Simulation summary

Experimentally, YAl3(BO3)4 (R32) has a volume of 9.02 Å³/atom (diffraction). When huntite-type yttrium aluminium borate is calculated with r²SCAN, at 300 K with vibrations, the r2SCAN volume at room temperature including vibrational effects is 9.08 Å³/atom.
When K3LuB2O6 [Pnma] is calculated with r²SCAN, at 300 K with vibrations, the r2SCAN volume at room temperature including vibrational effects is 14.34 Å³/atom.
In the lab, Al9Ir3Ca2 (Cmcm) shows a volume of 16.87 Å³/atom (293 K, diffraction). When Al9Ir3Ca2 [Cmcm] is calculated with r²SCAN, at 300 K with vibrations, the r2SCAN volume at room temperature including vibrational effects is 17.02 Å³/atom.
When Mg4K4H3F9 [Pm-3n] is calculated with r²SCAN, at 300 K with vibrations, the r2SCAN volume at room temperature including vibrational effects is 13.02 Å³/atom.